Computed values

## Al2PAs [P-4m2]
DFT (LDA) results
remark: without LO-TO splitting
ω_max(Γ): 421 cm-1

## WMoS2Se2, 2D slab, +3.2% uniaxial strain along a shortest lattice vector
Stillinger-Weber (force field) results
remark: without LO-TO splitting
ω_max(Γ): 466 cm-1

## LiNbO3-type magnesium metasilicate, -2.4% uniaxial strain along [1-100]
MACE-MPA-0 (machine-learned potential) results
remark: without LO-TO splitting
ω_max(Γ): 836 cm-1
expt.: unstrained MgSiO3 (R-3): highest zone-centre phonon = 802 cm⁻¹ (powder, 293 K, Raman spectroscopy)

## cubic antiperovskite Ba3NSb [Pm-3m]
DFT-PBEsol results
remark: without LO-TO splitting
ω_max(Γ): 112 cm-1

## intermetallic TaW2 [No. 69], -2.4% biaxial strain in the (001) plane
EAM (force field) results
remark: without LO-TO splitting
ω_max(Γ): 201 cm-1

## Pb2Ga2S5 [P-3m1]
DFT (LDA) results
remark: without LO-TO splitting
ω_max(Γ): 305 cm-1

## A-type scandium oxide
DFT-PBE results
remark: without LO-TO splitting
ω_max(Γ): 534 cm-1
expt.: Sc2O3 (Ia-3): highest zone-centre phonon = 669 cm⁻¹ (powder, Raman)

## iridium molybdenum silicide (Ir6MoSi6) [No. 191]
MACE-MPA-0 (machine-learned potential) results
remark: without LO-TO splitting
ω_max(Γ): 482 cm-1

## L12 lanthanum tristannide [No. 221], +1.5% uniaxial strain along [001]
PET-MAD-S 1.6 (machine-learned potential) results
remark: without LO-TO splitting
ω_max(Γ): 127 cm-1

## yttrium scandium nitride (YScN2) [No. 123], -0.8% uniaxial strain along [110]
DFT-PBE results
remark: without LO-TO splitting
ω_max(Γ): 513 cm-1

## YGa2N3 [P-3m1]
PET-OMAD-S (machine-learned potential) results
remark: without LO-TO splitting
ω_max(Γ): 596 cm-1

## LuYCu6 [R-3m]
MACE-MPA-0 (machine-learned potential) results
remark: without LO-TO splitting
ω_max(Γ): 208 cm-1

## Au2ScGaSe4 [P-3m1]
DFT-PBE results
remark: without LO-TO splitting
ω_max(Γ): 287 cm-1

## scandium lutetium aluminum oxide (ScLu2AlO6) [No. 146]
SevenNet-0 (machine-learned potential) results
remark: without LO-TO splitting
ω_max(Γ): 644 cm-1

## tungsten molybdenum nitride (WMoN2) [No. 25], +1.5% uniaxial strain along [010], other dimensions held
DFT-r2SCAN results
remark: without LO-TO splitting
ω_max(Γ): 579 cm-1

## Ti2MoCN2 [No. 44]
PET-OMAD-S (machine-learned potential) results
remark: without LO-TO splitting
ω_max(Γ): 708 cm-1

## cubic perovskite barium zirconate
DFT-PBE results
remark: without LO-TO splitting
ω_max(Γ): 469 cm-1
expt.: highest zone-centre phonon = 516 cm⁻¹ (cubic perovskite, single crystal, infrared reflectivity with Kramers-Kronig analysis)

## Ge2ZrTiO6 [Amm2]
MACE-MPA-0 (machine-learned potential) results
remark: without LO-TO splitting
ω_max(Γ): 654 cm-1

## rock-salt BaO [Fm-3m], at 2 GPa
DFT-r2SCAN results
remark: without LO-TO splitting
ω_max(Γ): 133 cm-1
expt.: BaO (Fm-3m) at ambient pressure: highest zone-centre phonon = 146 cm⁻¹ (infrared TO mode)

## Y3Ga2N5 [C2/m]
PET-MAD-S 1.6 (machine-learned potential) results
remark: without LO-TO splitting
ω_max(Γ): 655 cm-1

## GaAlB2N4 [No. 25]
rVV10 results
remark: without LO-TO splitting
ω_max(Γ): 1290 cm-1

## strontium hafnium lead oxide (Sr2HfPbO6) [No. 25]
MACE-MPA-0 (machine-learned potential) results
remark: without LO-TO splitting
ω_max(Γ): 695 cm-1

## TiSiO4 (titanium orthosilicate) [No. 65]
MACE-MPA-0 (machine-learned potential) results
remark: without LO-TO splitting
ω_max(Γ): 833 cm-1

## ScBN2 [No. 123]
DFT-PBE results
remark: without LO-TO splitting
ω_max(Γ): 698 cm-1